| formula | space group | case | experimental value | functional | cell volume per atom [Å³/atom] |
|---|---|---|---|---|---|
| ScBi | P63/mmc | - | - | r²SCAN+rVV10 | 27.3 |
| B$_{3}$Na$_{3}$O$_{8}$Si | P$\bar{4}$, tetragonal | - | - | r2SCAN | 9.5 |
| Ni$_{4}$SiSr | P2$_{1}$/m, monoclinic | - | - | r2SCAN | 15.6 |
| orthorhombic chrome carbide | - | - | volume 9.02 Å³/atom (diffraction) | r2SCAN | 8.9 |
| Be$_{3}$Co$_{4}$IrRh$_{4}$ | P4/mmm, tetragonal | - | - | r2SCAN | 11.4 |
| B$_{4}$Si$_{3}$ | P$\bar{1}$, triclinic | - | - | r2SCAN | 12.7 |
| Co$_{2}$PtRe | I$\bar{4}$m2, tetragonal | - | - | r2SCAN | 12.9 |
| BiO$_{5}$Sc$_{2}$ | P1, triclinic | - | - | r²SCAN+rVV10 | 12.8 |
| LaP$_{2}$ (lanthanum diphosphide) | P2$_{1}$/c, monoclinic | spin-paired calculation | LaP2 (Cc): volume 22.77 Å³/atom (diffraction) | r²SCAN+rVV10 | 22.7 |
| Cu2Co5O8 | P-3m1 | - | - | r²SCAN+U | 10.3 |
| CoCr4Te8 | P-3m1 | - | - | r²SCANh | 25.3 |
| BaSnMoO6 | P-1 | - | - | r2SCAN | 14.8 |
| GaS2 | Cc | - | - | r²SCAN+rVV10 | 23.7 |
| YPtGe | Pnma | - | - | LDA | 18.5 |
| BaN$_{2}$O$_{4}$Zr$_{3}$ | C2/m, monoclinic | - | - | r2SCAN | 17.8 |
| NiZrSe5 | P21/m | - | - | r²SCAN+rVV10 | 22.4 |